Ga4PAsSb2 (space group P-4m2) by HSE06 → V/N 25.1 Å³ per atom
tetragonal KGaF4 (space group P4/mmm, #123) by r2SCAN (remark: doubtful: two programs disagree under PBEsol) → V/N 15.1 Å³ per atom [experimental value: KGaF4 (Pnma): volume 14.56 Å³/atom (diffraction)]
hexagonal Zr3Ti3Ge2P (space group P-62m, #189) by HISS → V/N 17.2 Å³ per atom
cubic antiperovskite Mg3NSb by PBEsol → V/N 16.3 Å³ per atom
tetragonal RuPd2NiGe2 (space group P-4m2, #115), uniaxial [001] strain of +1% by HISS → V/N 14.1 Å³ per atom
trigonal Cs3NaMoWO8 (space group P3m1, #156), -0.5% (0001) biaxial strain by r2SCAN → V/N 20.4 Å³ per atom
tetragonal OBr2 (space group I41/amd, #141) by HSE06+D3(BJ) → V/N 24.7 Å³ per atom
triclinic Na2YAuI5Br (space group P1, #1) by HSE06 → V/N 38.7 Å³ per atom
orthorhombic Y2S2Te (space group Immm, #71) by r2SCAN → V/N 30.3 Å³ per atom
monoclinic PbSi4GeC4 (space group Cm, #8) by PET-OMat-S (machine-learned potential) → V/N 13.7 Å³ per atom
cubic Cu8SeO3 (space group F-43m, #216) by HSE06 → V/N 15.6 Å³ per atom
hexagonal KLiS (space group P-6m2, #187) by PBEsol → V/N 22.5 Å³ per atom
tetragonal HfAg (space group P4/nmm, #129) by HSE06 → V/N 19.6 Å³ per atom
tetragonal RbKS (space group P4/nmm, #129) by PBEsol → V/N 32.4 Å³ per atom
orthorhombic GeH3Cl (space group Cmc21, #36) by rev-vdW-DF2 → V/N 15.9 Å³ per atom
PdCu3 (space group I4/mmm) by PBEsol → V/N 12.2 Å³ per atom [experimental value: PdCu3 (P4/mmm): volume 12.50 Å³/atom (diffraction)]